* FeNi<sub>4</sub>Pd<sub>4</sub> in I4/mmm: PET-OMat-S (machine-learned potential) elastic constant C44 99.36 GPa, Poisson's ratio (Hill average) 0.296, longitudinal speed of sound in a polycrystal 4.703 km/s, transverse speed of sound in a polycrystal 2.530 km/s, elastic Debye temperature 357.0 K
* CSiTa<sub>2</sub> in P6<sub>3</sub>/mmc: PET-MAD-S 1.6 (machine-learned potential) elastic constant C44 158.1 GPa, Poisson's ratio (Hill average) 0.298, longitudinal speed of sound in a polycrystal 5.172 km/s, transverse speed of sound in a polycrystal 2.772 km/s, elastic Debye temperature 384.9 K
* As<sub>2</sub>Ba<sub>5</sub>OTe in P4/mmm: MACE-MPA-0 (machine-learned potential) elastic constant C44 13.50 GPa, Poisson's ratio (Hill average) 0.271, longitudinal speed of sound in a polycrystal 3.518 km/s, transverse speed of sound in a polycrystal 1.973 km/s, elastic Debye temperature 196.4 K
* Al<sub>2</sub>Ca<sub>2</sub>S<sub>5</sub> in P-3m1, cell parameters taken from Ca<sub>2</sub>Al<sub>2</sub>Se<sub>5</sub>: r2SCAN+D3(BJ) elastic constant C44 4.72 GPa
* NiS<sub>2</sub>Ti<sub>6</sub> in P-62m: PET-OMat-S (machine-learned potential) elastic constant C44 80.55 GPa, Poisson's ratio (Hill average) 0.270, longitudinal speed of sound in a polycrystal 6.914 km/s, transverse speed of sound in a polycrystal 3.883 km/s, elastic Debye temperature 526.1 K
* Ba2PtCoSb2 in P-6m2: MACE-MPA-0 (machine-learned potential) elastic constant C44 20.83 GPa, Poisson's ratio (Hill average) 0.313, longitudinal speed of sound in a polycrystal 3.250 km/s, transverse speed of sound in a polycrystal 1.694 km/s, elastic Debye temperature 182.1 K
* NiCo2Al3 in I4/mmm: PET-OMat-S (machine-learned potential) elastic constant C44 131.4 GPa, Poisson's ratio (Hill average) 0.301, longitudinal speed of sound in a polycrystal 6.658 km/s, transverse speed of sound in a polycrystal 3.549 km/s, elastic Debye temperature 518.9 K
* NaCl-type OSr: r2SCAN meta-GGA elastic constant C44 54.81 GPa, Poisson's ratio (Hill average) 0.236, longitudinal speed of sound in a polycrystal 5.902 km/s, transverse speed of sound in a polycrystal 3.469 km/s, elastic Debye temperature 442.8 K; vs experimental value: C44 56 GPa (NaCl type, single crystal, 298 K), Poisson's ratio 0.235 (isotropic average of measured elastic constants), longitudinal speed of sound 5.674 km/s (rock salt, single crystal, 300 K, Hill average from single-crystal constants, ultrasonic pulse), transverse speed of sound 3.43 km/s (rock salt, single crystal, 300 K, Hill average from single-crystal constants, ultrasonic pulse), Debye temperature 446 K (rock salt, calorimetric, from very high temperature heat capacity)